Simulation summary

cubic Ta [Im-3m] by r²SCAN => N(E) within ~0.4 eV of E_F 1.243 states/eV per atom
tetragonal ScTaFeCo (110) surface [P4mm], t_film = 8.7 Å by r²SCAN (remark: doubtful) => E_vac − E_F 4.09 eV
trigonal ordered CdSe0.75Te0.25 [P3m1], point defect I_Se (site 1 of 3), +2.4% (0001) epitaxial strain, dopant fraction 1/12 by RPBE (remark: doubtful: it includes the strain energy of another functional's geometry) => substitutional energy 0.70 eV
monoclinic ordered Zr0.5Ti0.5NCl [P2/m] by LDA => reciprocal of the direction-averaged inverse hole effective mass 0.780 m_e
monoclinic ordered W0.5Mo0.5SSe [Cm], point defect S_W⁰, supercell size: 36 atoms by GGA-PBE (remark: doubtful) => total spin magnetic moment of the cell 0.000 Bohr magnetons
Heusler FeCo2In by GGA-PBE => average v_F 5.889 10⁵ m/s, max. atomic spin moment m_s 2.723 Bohr magnetons
AlB2-type ThAl2, point defect V_Al⁰, supercell size: 36 atoms by GGA-PBEsol => N(E) within ~0.4 eV of E_F 0.481 states/eV per atom
monoclinic YGaAl2N4 (010) surface [C2/m], t_film = 7.7 Å by HSE => calculated minimum direct energy gap 0.781 eV
CdZnSSe [P3m1], under -1.5% of biaxial strain in the (0001) plane (on the ordered crystal's own axes) by LDA => cell parameter a 3.895 Å, lattice parameter c 6.760 Å
alpha-GeTe [R3m] by PW91 (remark: doubtful: it includes the strain energy of another functional's geometry) => enthalpy of formation -0.09 eV per atom; vs experimental value: formation enthalpy = -49.6 kJ/mol, or -0.257 eV per atom (at 298 K)
hexagonal MoSiC2 [P6_3mc] by GGA-PBE => N(E) within ~0.4 eV of E_F 0.433 states/eV per atom
Nb, (001) slab, thickness ≈ 10 Å, Ta substituted for the outermost Nb by r²SCAN => E_vac − E_F 3.70 eV
WMoO6 [Amm2], neutral F interstitial, 32-atom cell by GGA-PBE => total spin magnetic moment of the cell 1.001 Bohr magnetons, max. atomic spin moment m_s 0.426 Bohr magnetons
rhombohedral ordered Si3.5Ge1.5C2 [R3m] by GGA-PBE => cell parameter a 3.304 Å, lattice parameter c 62.92 Å
Cd2SeTe [P3m1], neutral Se vacancy, 36-atom cell, from the pure elements by GGA-PBE => ΔE_f 2.50 eV
monoclinic ordered Hf0.75Zr0.25Se2 [P2/m], ultrathin sheet, 1 layer thick by optB88-vdW => CBM depth below vacuum 5.24 eV
tetragonal Ta2VC3 (110) surface [I4/mmm], t_film = 4.4 Å by GGA-PBE => N(E) within ~0.2 eV of E_F 0.461 states/eV per atom
TiTa2Co9 [Cmmm] by AM05 => mean atomic volume 11.3 Å³ per atom
monoclinic Ag2ZnSiO4 [Pc] by r²SCAN => calculated band gap 1.01 eV
TaNbCN [P3m1] by PW91 (remark: doubtful: it includes the strain energy of another functional's geometry) => mixing enthalpy with respect to P-6m2 TaNbN2 and P-6m2 TaNbC2 -33.51 meV atom⁻¹
tetragonal TiCo2Al2 (110) surface [I4mm], t_film = 6.0 Å by GGA-PBEsol => mean nearest-neighbour distance 2.407 Å, vertical distance between the film's topmost and bottommost nuclei 4.240 Å, shortest interatomic distance d_min 2.370 Å
rhombohedral Bi2SSeTe [R3m], ultrathin sheet, 2-layer-thick film by HSE06@PBE (remark: doubtful) => CBM depth below vacuum 5.15 eV
orthorhombic La4S3OTe2 [C222] by GGA-PBEsol (remark: doubtful) => mean high-frequency relative permittivity 8.771, static refractive index n(0) averaged over directions 2.962
tetragonal ordered Ge0.5Si2.5N4 [I-4], point defect V_N⁰ (next to 1 Ge and 2 Si), relative to the pure elements, supercell of 28 atoms by MACE-MPA-0 (machine-learned potential) => ΔE_f 3.29 eV